Crystal, Symmetry, System, Theory, Remark, Computed minimum direct band gap [eV], experimental value
Bi6Cu3S10I, Pnma, -, r2SCANh, -, 1.34, -
cubic Cs2SnBr6, -, r2SCAN+rVV10 optimized structure, HISS, -, 2.81, -
pyrophanite (MnTiO3), R-3, on the r2SCAN+U structure, G0W0@r2SCAN+U, -, 3.57, -
zinc blende GaP, F-43m, -, HSE06, -, 2.72, "smallest direct gap = 2.88 eV (0 K, optical absorption)"
NdN, Fm-3m, on the r2SCAN structure, PBE0, 4f levels left out, 1.32, -
Tl3CuNb2Se12, P21/c, r2SCAN+rVV10 optimized structure, r2SCANh, -, 1.71, -
SnGeS3, P21/c, -, B3LYP, it relaxed far from the starting structure, 3.29, band gap = 2.23 eV
In4Se3, Pnnm, -, HSEsol, -, 0.66, band gap = 0.65 eV
Ba3V2O8, R-3m, -, rev-vdW-DF2, -, 3.88, "optical gap = 3.57 eV (powder, diffuse reflectance edge)"
Li2B4O7, I41cd, -, r2SCANh, -, 7.58, optical gap = 7.3 eV (absorption edge)
anti-ReO3 Cu3N, -, -, rev-vdW-DF2, -, 0.77, "Cu3N (Pm-3m): smallest direct gap = 1.79 eV (direct Tauc gap, N-rich film sputtered in pure N2 at 3.5 Pa, surface oxidised, transmission)"
rock salt CrN, -, geometry optimized with r2SCAN, G0W0@r2SCAN, -, 1.14, -
rock salt KBr, -, r2SCAN+rVV10 optimized structure, QSGW with the vertex, -, 7.66, band gap = 7.4 eV
Na2SiO3, Cmc21, -, HSEsol, -, 6.03, -
LiF, Fm-3m, -, HSE06, -, 11.49, band gap = 13.6 eV (direct)
CsTa3O6(SeO3)2, P-3m1, geometry optimized with r2SCAN, G0W0@r2SCAN, -, 4.73, -